{"formula": "Ca₃Sc₂Os", "sg": "P4/mmm", "xc": "DFT (PBEsol)", "lowest ω_opt(Γ) (< 0 if imaginary) [cm^-1]": 44.20}
{"formula": "K4SSe", "sg": "C2/m", "xc": "r2SCAN+rVV10", "lowest ω_opt(Γ) (< 0 if imaginary) [cm^-1]": 61.79}
{"formula": "Si3C", "sg": "P63mc", "case": "on the lattice of Ge3C", "xc": "OFR2", "density of states N(E) averaged over approximately E_F ± 0.2 eV [states/eV per atom]": 0.109}
{"formula": "TiNi2Al", "sg": "Fm-3m", "xc": "DFT (PBEsol)", "remark": "without LO-TO splitting", "maximum zone-center phonon frequency (no LO-TO splitting) [cm^-1]": 328}
{"formula": "Ta₂W₂O₁₁", "sg": "R-3m", "xc": "rVV10", "remark": "without LO-TO splitting", "maximum zone-center phonon frequency (no LO-TO splitting) [cm^-1]": 1027}
{"formula": "Sc₂CuAgSe₄", "sg": "Cm", "case": "at 6 GPa", "xc": "r2SCAN meta-GGA", "remark": "doubtful", "average high-frequency dielectric constant": 10.19, "directionally averaged long-wavelength refractive index": 3.191}
{"formula": "WTi₃SSe₇", "sg": "P3m1", "case": "on the lattice of WMo3SSe7", "xc": "rev-vdW-DF2", "density of states N(E) averaged over approximately E_F ± 0.4 eV [states/eV per atom]": 0.393}
{"formula": "Pd₅Al", "sg": "C2/m", "case": "on the lattice of Pd5Sn", "xc": "DFT (PBEsol)", "lowest ω_opt(Γ) (< 0 if imaginary) [cm^-1]": 71.85}
{"formula": "In₂AlGaP₃As", "sg": "Cm", "case": "+0.5% biaxial strain in the (010) plane", "xc": "r2SCAN meta-GGA", "a [Å]": 8.142, "b lattice parameter [Å]": 8.051, "unit cell dimension c [Å]": 5.787, "density [g cm⁻³]": 4.326, "mean NN distance [Å]": 2.446, "shortest center-to-vertex distance in the Al coordination polyhedron [Å]": 2.400}
{"formula": "MgCdSe₂", "sg": "P-4m2", "xc": "PET-OMAD-S+D3(BJ) (machine-learned potential)", "atomic volume [Å³/atom]": 26}
{"formula": "In₇NP₆", "sg": "I-4m2", "xc": "DFT (PBEsol)", "B_0 [GPa]": 73}
{"formula": "In₂SnSe", "sg": "I-42d", "xc": "PET-OMAD-S (machine-learned potential)", "polycrystalline shear modulus in the Voigt-Reuss-Hill approximation [GPa]": 13.20, "isotropic Young's modulus in the Voigt–Reuss–Hill (VRH) scheme [GPa]": 35.62, "elastic constant C11 [GPa]": 49.50, "elastic constant C12 [GPa]": 35.21, "elastic constant C13 [GPa]": 33.09, "elastic constant C33 [GPa]": 51.27}
{"formula": "Ir3Zn", "sg": "P-6m2", "xc": "MVS", "density of states N(E) averaged over approximately E_F ± 0.2 eV [states/eV per atom]": 0.820, "avg. Fermi velocity v_F [10⁵ m/s]": 4.107}
{"formula": "In5SnSb3Te", "sg": "P1", "case": "-2.4% uniaxial strain along [010]", "xc": "HSEsol", "remark": "doubtful: the gap is so narrow that the bands may be crossed or inverted", "calculated electronic band gap [eV]": 0.1}
{"formula": "CaLaRu₂Sn₂", "sg": "P4mm", "case": "+1.5% biaxial strain in the (001) plane", "xc": "r2SCAN meta-GGA", "(001) out-of-plane strain [%]": -0.927}
{"formula": "Zr₇Mo", "sg": "P4/mmm", "xc": "DFT-LDA", "atomic volume [Å³/atom]": 20}
{"formula": "TiRu3", "sg": "Pm-3m", "xc": "DFT (PBEsol)", "atomic volume [Å³/atom]": 14}
{"formula": "CsBrF₂", "sg": "P6₃/mmc", "xc": "DFT (PBEsol)", "elastic constant C11 [GPa]": 19.55, "elastic constant C12 [GPa]": 11.73, "elastic constant C13 [GPa]": 11.06, "elastic constant C33 [GPa]": 15.35, "elastic constant C44 [GPa]": -0.87}
{"formula": "Ti₃O", "sg": "R-3c", "expt.": "Ti3O (P-31c): volume = 13.72 Å³/atom (diffraction)", "xc": "DFT (PBEsol)", "atomic volume [Å³/atom]": 13}
{"formula": "TaNb₂N₃", "sg": "P6₃/mmc", "xc": "HSE06 hybrid DFT", "calculated electronic band gap [eV]": 0.0}
{"formula": "AgLaPtAu", "sg": "R3m", "xc": "revTPSS", "density of states N(E) averaged over approximately E_F ± 0.2 eV [states/eV per atom]": 0.369, "avg. Fermi velocity v_F [10⁵ m/s]": 6.082}
{"formula": "YInI4", "sg": "C2/m", "xc": "DD-RSH-CAM", "calculated lowest direct band-gap energy E_dir [eV]": 2.406}
{"formula": "Sn₄ZnPbS₂Te₄", "sg": "Cm", "xc": "DFT (PBEsol)", "density [g cm⁻³]": 6.278, "mean NN distance [Å]": 2.725, "b lattice parameter [Å]": 4.316, "unit cell dimension c [Å]": 7.430, "conventional unit cell angle β [degrees]": 106.7, "mean first-shell distance at the Zn site [Å]": 2.313}
{"formula": "Bi2Ga2AlSb5", "sg": "R3m", "case": "on the lattice of In2Ga2AlSb5", "xc": "LAK", "density of states N(E) averaged over approximately E_F ± 0.2 eV [states/eV per atom]": 0.342}
{"formula": "HfSeH₂", "sg": "I4mm", "xc": "HSE06 hybrid DFT", "calculated lowest direct band-gap energy E_dir [eV]": 2.070}
{"formula": "ZrNbTi₂N₄", "sg": "Pmm2", "case": "on the lattice of ZrNbW2N4", "xc": "HSE06 hybrid DFT", "density of states N(E) averaged over approximately E_F ± 0.2 eV [states/eV per atom]": 0.386}
{"formula": "K2Se", "sg": "Pnma", "expt.": "K2Se (Fm-3m): volume = 37.69 Å³/atom (diffraction)", "xc": "DFT-LDA", "atomic volume [Å³/atom]": 31}
{"formula": "Sc₅Al₂N₇", "sg": "R-3m", "case": "+1% biaxial strain in the (0001) plane", "xc": "r2SCAN meta-GGA", "remark": "without LO-TO splitting", "maximum zone-center phonon frequency (no LO-TO splitting) [cm^-1]": 724}
{"formula": "CdI2-type hafnium disulfide", "case": "+3.6% uniaxial strain along [1-100]", "xc": "DFT-LDA", "calculated lowest direct band-gap energy E_dir [eV]": 1.589}
{"formula": "18R-zinc sulfide", "sg": "R3m", "expt.": "ZnS (P63mc): volume = 19.81 Å³/atom (diffraction)", "xc": "DFT (PBEsol)", "atomic volume [Å³/atom]": 19}
{"formula": "NbPS", "sg": "Immm", "xc": "r2SCAN meta-GGA", "remark": "without LO-TO splitting", "maximum zone-center phonon frequency (no LO-TO splitting) [cm^-1]": 415}
{"formula": "rutile lead dioxide", "case": "+1.5% biaxial strain in the (110) plane, other dimensions held", "xc": "r2SCAN+SOC", "ΔE vs. the undeformed cell [meV atom⁻¹]": 7.750, "mean biaxial stress (tension positive) [GPa]": 5.642}